Calculations on Eu2ScP2Cl (P-3m1, #164) with DFT (r2SCAN) yield a site magnetic moment (max.) of 6.75 μB, a μ_0M_s of 1.14 T, a spin polarization ratio at the Fermi energy (absolute value) of 82 % and a ferromagnetic stabilization energy relative to the lowest competing magnetic order of 4 meV per magnetic atom.

With r2SCAN+U, we obtain for AgCrF5 (P2/m) a site magnetic moment (max.) of 2.37 μB, a μ_0M_s of 0.00 T and a ferromagnetic stabilization energy relative to the lowest competing magnetic order of -79 meV per magnetic atom.

Calculations on Mn3FeCo4P4 (Pm) with DFT (PBE) yield a site magnetic moment (max.) of 2.67 μB, a μ_0M_s of 0.96 T, a spin polarization ratio at the Fermi energy (absolute value) of 36 % and a ferromagnetic stabilization energy relative to the lowest competing magnetic order of 119 meV per magnetic atom.

Calculations on NiCo3O4 (Pmn2_1, #31) with r2SCAN+U yield a site magnetic moment (max.) of 2.47 μB, a μ_0M_s of 0.12 T and a ferromagnetic stabilization energy relative to the lowest competing magnetic order of -40 meV per magnetic atom.

Calculations on Co2VSn (Fm-3m) with DFT (r2SCAN) yield a site magnetic moment (max.) of 1.20 μB, a μ_0M_s of 0.66 T, a spin polarization ratio at the Fermi energy (absolute value) of 100 % and a ferromagnetic stabilization energy relative to the lowest competing magnetic order of 82 meV per magnetic atom. Experimentally, it has a saturation moment per atom of 0.3 μB (L2_1).

Calculations on CaCu3Ti4O12 (Im-3) with DFT (r2SCAN) yield a site magnetic moment (max.) of 0.64 μB, a μ_0M_s of 0.00 T and a ferromagnetic stabilization energy relative to the lowest competing magnetic order of -6 meV per magnetic atom. In the lab, it shows an ordered moment of 0.796 μB (for Cu, at 2 K, by neutron diffraction, on a single crystal).

With DFT (r2SCAN), we obtain for EuZrS3 (Pnma) a site magnetic moment (max.) of 6.72 μB, a μ_0M_s of 0.00 T and a ferromagnetic stabilization energy relative to the lowest competing magnetic order of -6 meV per magnetic atom.

Calculations on Na2Mn2CuP2Cl (P4/nmm) with r2SCAN+rVV10 yield a site magnetic moment (max.) of 3.66 μB, a μ_0M_s of 0.00 T, a spin polarization ratio at the Fermi energy (absolute value) of 0.0 % and a ferromagnetic stabilization energy relative to the lowest competing magnetic order of -468 meV per magnetic atom.

With r2SCAN+rVV10, we obtain for NaMn2Mo2O10H3 (C2/m) a site magnetic moment (max.) of 4.13 μB, a μ_0M_s of 0.00 T and a ferromagnetic stabilization energy relative to the lowest competing magnetic order of -15 meV per magnetic atom.

With DFT (r2SCAN), we obtain for Zr2Co3Os (R-3m) a site magnetic moment (max.) of 1.57 μB, a μ_0M_s of 0.52 T, a spin polarization ratio at the Fermi energy (absolute value) of 13 % and a ferromagnetic stabilization energy relative to the lowest competing magnetic order of 23 meV per magnetic atom.

Calculations on Rb2Mn3F12 (R-3m, #166) with r2SCAN+U (remark: the magnetic order is undecided) yield a site magnetic moment (max.) of 4.12 μB, a μ_0M_s of 0.50 T and a ferromagnetic stabilization energy relative to the lowest competing magnetic order of 0.0 meV per magnetic atom.

Calculations on K2CuMnF6 (P4/mbm, #127) with r2SCAN+U yield a site magnetic moment (max.) of 4.18 μB, a μ_0M_s of 0.33 T and a ferromagnetic stabilization energy relative to the lowest competing magnetic order of -67 meV per magnetic atom.

With DFT (r2SCAN), we obtain for MoCoNi6 (P63/mmc) a site magnetic moment (max.) of 2.23 μB, a μ_0M_s of 0.58 T, a spin polarization ratio at the Fermi energy (absolute value) of 12 % and a ferromagnetic stabilization energy relative to the lowest competing magnetic order of 86 meV per magnetic atom.

With r2SCAN+U, we obtain for MnCrGeO6 (Pmn2_1, #31) (remark: the magnetic order is undecided) a site magnetic moment (max.) of 2.63 μB, a μ_0M_s of 0.69 T, a spin polarization ratio at the Fermi energy (absolute value) of 100 % and a ferromagnetic stabilization energy relative to the lowest competing magnetic order of 3 meV per magnetic atom.

With DFT (PBE), we obtain for TiMn4Co5 (P4/mmm, #123) a site magnetic moment (max.) of 2.97 μB, a μ_0M_s of 1.67 T, a spin polarization ratio at the Fermi energy (absolute value) of 79 % and a ferromagnetic stabilization energy relative to the lowest competing magnetic order of 31 meV per magnetic atom.

With DFT (PBE), we obtain for RbVF3 (Pm-3m) a site magnetic moment (max.) of 2.23 μB, a μ_0M_s of 0.00 T and a ferromagnetic stabilization energy relative to the lowest competing magnetic order of -55 meV per magnetic atom.

With r2SCAN+rVV10, we obtain for CsNb2I7 (Fdd2, #43) a site magnetic moment (max.) of 0.64 μB, a μ_0M_s of 0.00 T and a ferromagnetic stabilization energy relative to the lowest competing magnetic order of -4 meV per magnetic atom.

With r2SCAN+rVV10, we obtain for Rb2FeI4 (P2_1, #4) a site magnetic moment (max.) of 3.43 μB, a μ_0M_s of 0.00 T and a ferromagnetic stabilization energy relative to the lowest competing magnetic order of -4 meV per magnetic atom.

Calculations on Sr2TiReO6 (I4/m, #87) with r2SCAN+U yield a site magnetic moment (max.) of 1.21 μB and a μ_0M_s of 0.00 T.

With DFT (r2SCAN), we obtain for NpRu2Ge2 (I4/mmm, #139) a site magnetic moment (max.) of 3.72 μB, a μ_0M_s of 0.00 T, a spin polarization ratio at the Fermi energy (absolute value) of 0.0 % and a ferromagnetic stabilization energy relative to the lowest competing magnetic order of -109 meV per magnetic atom.

With DFT (r2SCAN), we obtain for NaCrSe (P4/nmm) a site magnetic moment (max.) of 3.74 μB, a μ_0M_s of 0.00 T and a ferromagnetic stabilization energy relative to the lowest competing magnetic order of -534 meV per magnetic atom.

Calculations on Co2FeS4 (Imma, #74) with DFT (r2SCAN) yield a site magnetic moment (max.) of 3.40 μB, a μ_0M_s of 0.17 T, a spin polarization ratio at the Fermi energy (absolute value) of 27 % and a ferromagnetic stabilization energy relative to the lowest competing magnetic order of -51 meV per magnetic atom.

Calculations on NiCo(TeO3)2 (P3, #143) with r2SCAN+U yield a site magnetic moment (max.) of 2.60 μB, a μ_0M_s of 0.00 T and a ferromagnetic stabilization energy relative to the lowest competing magnetic order of -1 meV per magnetic atom.

With DFT (r2SCAN), we obtain for CuCrCl4 (P1) a site magnetic moment (max.) of 2.68 μB, a μ_0M_s of 0.24 T and a ferromagnetic stabilization energy relative to the lowest competing magnetic order of 3.2 meV per magnetic atom.